Calculated properties

According to SevenNet-0 (machine-learned potential), Cu2InGaSe2S2 (Fmm2) (-2.25% uniaxial strain along [010]) has a volume of 22 Å³/atom. According to GGA-PBEsol, orthorhombic TiPtCu2 (Cmcm, no. 63) has a volume of 13 Å³/atom. At the MACE-MPA-0 (machine-learned potential) level, cubic MnCo (Pm-3m, no. 221) (+1.2% (110) biaxial strain) shows a volume of 12 Å³/atom. At the GGA-PBEsol level, orthorhombic ordered Si0.5Sn0.5 (Pmma, no. 51) shows a volume of 27 Å³/atom. According to optPBE-vdW, tetragonal NiCu2 (I4/mmm, no. 139) (uniaxially strained by -1.6% along [110]) has a volume of 12 Å³/atom. At the HSEsol level, hexagonal Mo3Ru2Ni (P-6m2, no. 187) shows a volume of 14 Å³/atom. According to r2SCAN+SOC, rhombohedral CuTe (R3m, no. 160) has a volume of 22 Å³/atom. In the lab, CuTe (Pmmn) shows a volume of 22.45 Å³/atom (diffraction). At the HSEsol level, orthorhombic ScSn (Cmcm, no. 63) shows a volume of 23 Å³/atom.